Simulation summary

| compound | symmetry | system | functional | remark | volume [Å³ per atom] | measured |
|---|---|---|---|---|---|---|
| La3Ni2N6 | I4/mmm | - | DFT-r2SCAN | - | 13.3 | - |
| rhombohedral Sr3RuS6 | R-3c, rhombohedral | - | DFT-r2SCAN | - | 22.6 | - |
| monoclinic MgZnSSe | P2/m, monoclinic | at 6 GPa | DFT-r2SCAN | - | 17.1 | - |
| monoclinic CCl3F3Ge | C2/m, monoclinic | +1% uniaxial strain along [100] | SevenNet-l3i5+D3(BJ) (machine-learned potential) | - | 22.2 | - |
| orthorhombic Ta3Pd | Cmmm, orthorhombic | at 4 GPa | DFT-PBEsol | - | 16.5 | - |
| tetragonal Ga3Al2As5 | I-4m2, tetragonal | - | DFT-r2SCAN | - | 22.8 | - |
| Hf4Co3Au | Pm | - | HISS | doubtful: it relaxed to a cell whose proportions differ from the given one's by over 8% | 16.6 | - |
| triclinic CuCrCl3Br | P1, triclinic | - | PET-OMat-S (machine-learned potential) | not the ground state | 28.7 | - |
| cubic Sr2HfPtO6 | Fm-3m, cubic | - | DFT-r2SCAN | - | 13.0 | - |
| rhombohedral SrCr4Se8 | R-3m, rhombohedral | spins ferromagnetic | DFT-r2SCAN | - | 25.3 | - |
| orthorhombic TiTaRe3 | Fmm2, orthorhombic | - | DFT-r2SCAN | - | 15.5 | - |
| LaYO3 | R-3 | - | WC | - | 15.7 | - |
| monoclinic GaNbO4 (gallium niobate) | C2/m, monoclinic | +0.75% uniaxial strain along [100] | DFT-PBEsol | - | 12.5 | unstrained GaNbO4 (C2): volume 12.59 Å³/atom (diffraction) |
| monoclinic Hf6AlGa2N3 | C2/m, monoclinic | - | DFT-r2SCAN | - | 15.5 | - |
| monoclinic In2Ga3P5 | Cm, monoclinic | -1.2% uniaxial strain along [010] | DFT-PBEsol | - | 21.9 | - |
| cubic CaZn | Pm-3m, cubic | - | PBEsol+D3(BJ) | - | 22.2 | - |
| trigonal GaAl2As3 | P3m1, trigonal | - | DFT-HSE06 | - | 22.9 | - |
| Cu3P | Pm-3m | - | DFT (LDA) | - | 19.7 | Cu3P (P63cm): volume 12.61 Å³/atom (diffraction) |
| orthorhombic LaFe2Si2N | Cmmm, orthorhombic | - | DFT-PBEsol | not the ground state | 13.5 | - |
| tetragonal Ta8W | I4/mmm, tetragonal | - | DFT-PBEsol | - | 17.4 | - |
| Al3B2P3As2 | R3m | - | DFT-PBEsol | - | 17.7 | - |
| MnRuRhGa | R3m | - | MACE-MPA-0 (machine-learned potential) | - | 13.8 | - |
| TiNbPd8 | P4/m | at 6 GPa | DFT-HSE06 | - | 14.6 | - |
| monoclinic YRuH6 | C2/m, monoclinic | - | DFT-r2SCAN | - | 8.0 | - |